Calculated properties

Formula	Symmetry	Case	Theory	Result	lab value
HfPtS2Se2	#156	-	r²SCAN+D3(BJ)	lattice parameter a 3.647 Å; unit-cell edge length c 23.23 Å; mass per unit volume 7.393 g/cm^3; average nearest-neighbor distance 2.507 Å; minimum first-shell distance around S 2.423 Å; longest S–neighbour distance in the first coordination sphere 2.533 Å	-
W2MoSi6	#21	(100) in-plane biaxial strain of -1.6%	r²SCAN	lattice parameter a 4.619 Å; cell parameter along the b axis 7.814 Å; unit-cell edge length c 6.494 Å; mass per unit volume 8.958 g/cm^3; average nearest-neighbor distance 2.527 Å; minimum first-shell distance around Mo 2.540 Å	-
Hg4S3Te	#115	P-4m2 ordering	PBEsol	lattice parameter a 4.289 Å; unit-cell edge length c 12.01 Å; mass per unit volume 7.710 g/cm^3; average nearest-neighbor distance 2.594 Å	-
Ge2SbGaTe5	P3m1	-	rev-vdW-DF2	lattice parameter a 4.196 Å; unit-cell edge length c 16.72 Å; mass per unit volume 6.351 g/cm^3; average nearest-neighbor distance 2.927 Å; minimum first-shell distance around Ge 2.931 Å; longest Ge–neighbour distance in the first coordination sphere 3.001 Å	-
Au7In3Sn2Bi3	#156	(0001) in-plane biaxial strain of -1%	PBE	lattice parameter a 4.575 Å; unit-cell edge length c 20.90 Å; mass per unit volume 11.35 g/cm^3; average nearest-neighbor distance 2.889 Å; minimum first-shell distance around Au 2.780 Å; longest Au–neighbour distance in the first coordination sphere 3.418 Å	-
hcp Ru	P63/mmc	+2% biaxial strain in the (0001) plane	PBEsol	lattice parameter a 2.745 Å; unit-cell edge length c 4.198 Å; mass per unit volume 12.25 g/cm^3; average nearest-neighbor distance 2.630 Å; minimum first-shell distance around Ru 2.630 Å; longest Ru–neighbour distance in the first coordination sphere 2.745 Å	unstrained Ru (hcp, P63/mmc): a = 2.699, c = 4.273 Å; unstrained Ru (hexagonal close packed, P63/mmc): density 12.2 g/cm³
LiSbS2	#15	-	PBEsol	lattice parameter a 7.590 Å; cell parameter along the b axis 7.595 Å; unit-cell edge length c 6.649 Å; mass per unit volume 4.066 g/cm^3; average nearest-neighbor distance 2.625 Å; cell angle beta (conventional cell) 124.7 degrees	a = 8.021, b = 7.924, c = 6.699 Å (293 K, powder X-ray diffraction, on the paper's own axes)
ZrTi2MoN4	#160	4.5 GPa	PBE	lattice parameter a 3.064 Å; unit-cell edge length c 30.08 Å; mass per unit volume 6.902 g/cm^3; average nearest-neighbor distance 2.147 Å; minimum first-shell distance around Ti 2.107 Å; longest Ti–neighbour distance in the first coordination sphere 2.152 Å	-
BaSrRu2O6	#123	(001) in-plane biaxial strain of -1.5%	PBE	lattice parameter a 3.950 Å; unit-cell edge length c 8.086 Å; mass per unit volume 6.883 g/cm^3; average nearest-neighbor distance 2.146 Å; minimum first-shell distance around Sr 2.770 Å; longest Sr–neighbour distance in the first coordination sphere 2.793 Å	-
B2 AlRu	#221	-2% [111] uniaxial strain	PBEsol	lattice parameter a 2.966 Å; mass per unit volume 8.152 g/cm^3; average nearest-neighbor distance 2.526 Å; minimum first-shell distance around Ru 2.526 Å; longest Ru–neighbour distance in the first coordination sphere 2.583 Å; mean lateral strain ε_lat 0.478 %	unstrained AlRu (Pm-3m): a = 2.992 Å (diffraction); unstrained AlRu (CsCl type (B2), Pm-3m): density 7.87 g/cm³ (theoretical density)
Al3GaP4	#8	+2.4% [010] uniaxial strain	PBEsol	lattice parameter a 14.25 Å; cell parameter along the b axis 3.949 Å; unit-cell edge length c 6.617 Å; mass per unit volume 2.765 g/cm^3; average nearest-neighbor distance 2.364 Å; minimum first-shell distance around Al 2.363 Å	-
Cd2SeTe	#156	-	PBE	lattice parameter a 4.518 Å; unit-cell edge length c 7.395 Å; mass per unit volume 5.481 g/cm^3; average nearest-neighbor distance 2.725 Å; minimum first-shell distance around Cd 2.679 Å; longest Cd–neighbour distance in the first coordination sphere 2.858 Å	-
B2 YRh	#221	-	PBE	lattice parameter a 3.434 Å; mass per unit volume 7.865 g/cm^3; average nearest-neighbor distance 2.974 Å; minimum first-shell distance around Y 2.974 Å; longest Y–neighbour distance in the first coordination sphere 2.974 Å	a = 3.41 Å (CsCl type, 298 K)
Ge2Si	#12	-	PBE	lattice parameter a 13.27 Å; cell parameter along the b axis 4.007 Å; unit-cell edge length c 5.658 Å; mass per unit volume 4.231 g/cm^3; average nearest-neighbor distance 2.412 Å; cell angle beta (conventional cell) 115.2 degrees	-
Ti2NBr	#25	(001) in-plane biaxial strain of +1.5%	PBE	lattice parameter a 3.080 Å; cell parameter along the b axis 3.190 Å; unit-cell edge length c 5.949 Å; mass per unit volume 5.389 g/cm^3; average nearest-neighbor distance 2.309 Å; minimum first-shell distance around Br 2.700 Å	-
NbWS2Se2	-	2D sheet	PBEsol	lattice parameter a 3.287 Å; cell parameter along the b axis 5.704 Å; average nearest-neighbor distance 2.461 Å; separation of the outermost nuclei along the surface normal 3.380 Å; minimum first-shell distance around Se 2.539 Å; longest Se–neighbour distance in the first coordination sphere 2.563 Å	-